Benchmark for FeOCl-type TiOCl (Pmmn)

Formation energy
- measured: -180 kcal/mol, or -2.6 eV/atom (formation enthalpy, 298 K)
- calculated, HSE06: -2.621 eV/atom
- calculated, PBE: -2.335 eV/atom

Density
- measured: 3.14 g/cm³ (298 K)
- calculated, PBE: 2.92 g/cm³
- calculated, HSE06: 2.84 g/cm³

Band gap
- measured: 2.0 eV (orthorhombic FeOCl type, optical spectroscopy)
- measured: 1.8 eV (bulk)
- calculated, PBE: 0.00 eV
- calculated, HSE06: 2.30 eV

Volume
- measured: 17.14 Å³/atom (diffraction)
- measured: 17.06 Å³/atom (diffraction)
- calculated, HSE06: 19.25 Å³/atom
- calculated, PBE: 18.81 Å³/atom